With r2SCAN, we obtain for Li₂TiWO₆ [Pnn2, #34] a mean atomic volume of 10.4 A^3/atom. With r2SCAN, we obtain for Sr₃Pb₅TeBr₁₄ [Imm2, #44] a mean atomic volume of 31.9 A^3/atom. With r²SCAN+rVV10, we obtain for Ag3SbSe3 [R3c] a mean atomic volume of 24.0 A^3/atom. With r²SCAN+rVV10, we obtain for MnTe [P6₃/mmc, #194] a mean atomic volume of 24.2 A^3/atom. Measurements on MnTe (Fm-3m) find a volume of 26.73 Å³/atom (diffraction).